Computed values

| Formula | Space group | Theory | V/N [Å³ per atom] | experimental value |
|---|---|---|---|---|
| olivine-type cadmium orthogermanate | - | HSEsol | 13 | volume 13.54 Å³/atom (diffraction) |
| cubic Laves phase HoPt2 | - | r2SCAN+rVV10 | 18 | volume 18.19 Å³/atom (diffraction) |
| tellurobismuthite (bismuth telluride) | - | PET-OMat (a learned potential that was trained on PBE), at its own relaxed structure and not DFT's | 37 | volume 33.87 Å³/atom (diffraction) |
| hexavanadium tridecaoxide (V6O13) | C2/m | PBE0 | 11 | volume 11.49 Å³/atom (diffraction) |
| C40 vanadium disilicide | - | r2SCAN+rVV10 | 12 | volume 12.82 Å³/atom (diffraction) |
| PbSiO3 | P2/c | PBE0 | 15 | volume 14.79 Å³/atom (diffraction) |
| tetraberyllium boride (Be4B) | P4/nmm | AM05 | 8 | volume 8.00 Å³/atom (diffraction) |
| C14 YOs2 | P6_3/mmc | rev-vdW-DF2 | 18 | - |